Simulation summary

trigonal SnZnSSe (P3m1), +1% (0001) biaxial strain | r2SCAN+rVV10 | theoretical energy gap 1.07 eV
HfSnS2Te2 (P-3m1), -1% biaxial strain in the (0001) plane | r2SCAN+rVV10 | theoretical energy gap 0.00 eV
cubic Mg2In6N (Fm-3m) | LDA | theoretical energy gap 0.00 eV
trigonal Ba3MgTa2Se9 (P-3m1) | TASK | theoretical energy gap 0.60 eV
trigonal CdZn2O3 (P3m1), +0.75% (10-10) biaxial strain | HSE06 | theoretical energy gap 1.10 eV
Ba2HfSe4 (P21/m), +3.38% shear strain between [100] and [010] | r2SCANh | theoretical energy gap 3.10 eV
orthorhombic CH3Cl3Sn (Pnma) | GLLB-SC | theoretical energy gap 6.22 eV
trigonal Zn2Hg2STe3 (P3m1) | GGA-PBEsol | theoretical energy gap 0.00 eV
orthorhombic In3Al2B3P8 (P222), +2% (010) biaxial strain | HSE06 | theoretical energy gap 1.34 eV
SrBiFeSnO6 (R3), on the lattice of SrBiFeTiO6 | GGA-PBEsol | theoretical energy gap 0.31 eV
triclinic C6H12S2 (P-1), external pressure of 0.5 GPa | evGW0@r2SCAN | theoretical energy gap 5.19 eV
rhombohedral In2Al5As6Sb (R3m) | HSE06 | theoretical energy gap 0.38 eV
rhombohedral SrZrSb2 (R-3m) | BLYP | theoretical energy gap 0.00 eV
wurtz-stannite AgCd2GaS4 | r²SCAN | theoretical energy gap 1.56 eV [observed: band gap = 2.28 eV (single crystal, 297 K, optical absorption edge)]
infinite-layer LaNiO2, external pressure of 15 GPa | HSE06 | theoretical energy gap 0.00 eV
tetragonal CoNi4 (I4/m) | BEEF-vdW | theoretical energy gap 0.00 eV
monoclinic C8H7NO2 (P2_1), external pressure of 0.5 GPa | HSE06+D3(BJ) | theoretical energy gap 3.53 eV
orthorhombic AgScInAl (Pmmm), fixed MgScInAl cell | GGA-PBEsol | theoretical energy gap 0.00 eV
Mg7Zn (P-6m2), +1% uniaxial strain along [1-100], other dimensions held | HSE06 | theoretical energy gap 0.00 eV
monoclinic PtTaNbTe6 (Cm), +3% (001) biaxial strain | HSE06 | theoretical energy gap 0.00 eV
orthorhombic NiCuAl2 (Imm2), (001)-plane biaxial strain: +3%, cell clamped out of plane | GGA-PBEsol | theoretical energy gap 0.00 eV
cubic platinum dioxide (Pa-3), -1.2% (111) biaxial strain | GGA-PBEsol | theoretical energy gap 0.00 eV [observed: PtO2 (P-3m1): band gap = 1.3 eV (film, optical)]
tetragonal HfWAg (P4/nmm), fixed HfTaAg cell | r2SCAN-L | theoretical energy gap 0.00 eV
AuC2N3 (Cmcm) | HSE06 | theoretical energy gap 3.42 eV